Simulation summary

KRaYB₂O₆ (space group #160)
functional: r²SCAN
volume: 14.2 Å³ per atom

BaAg2SnTeS3 (space group P1)
functional: r²SCAN+rVV10
volume: 26.8 Å³ per atom

NpAg₃I₂Cl₆ (space group #12)
functional: r²SCAN+rVV10
volume: 27.8 Å³ per atom

ordered MgIn₀.₅Al₀.₅ (space group #139)
functional: r²SCAN
volume: 20.7 Å³ per atom

Mn₄MgSi₈O₂₂ (space group #1)
functional: r²SCAN+U
volume: 11.7 Å³ per atom

Ni₂La₃Si₂N₃ (space group #139)
functional: r²SCAN
volume: 15.9 Å³ per atom

Au₃Cu₂Ge (space group #123)
functional: r²SCAN
volume: 15.8 Å³ per atom

Tl₂Au₂Cs₂O (space group #12)
functional: r²SCAN
volume: 30.1 Å³ per atom

AlZr₃Hf₃Sb₂ (space group #189)
functional: r²SCAN
volume: 21.8 Å³ per atom

PuCs₂O₂Cl₄ (space group #12)
functional: r²SCAN+rVV10
volume: 28.2 Å³ per atom
expt.: volume 28.58 Å³/atom (100 K, diffraction)

CrNaBr₄ (space group #12)
functional: r²SCAN+U+rVV10
volume: 26.8 Å³ per atom

CuHfB (space group #63)
functional: r²SCAN
volume: 12.4 Å³ per atom

Pt₄Sr₅ (space group #62)
functional: r²SCAN
volume: 27.9 Å³ per atom

C20H14I2N4O2 (space group P-1)
functional: r²SCAN+rVV10
volume: 11.8 Å³ per atom
expt.: volume 12.40 Å³/atom (293 K, diffraction)

Zn₃RhZr₄ (space group #123)
functional: r²SCAN
volume: 18.2 Å³ per atom

Ba5Ca2 (space group I4/mmm)
functional: r²SCAN
volume: 59.4 Å³ per atom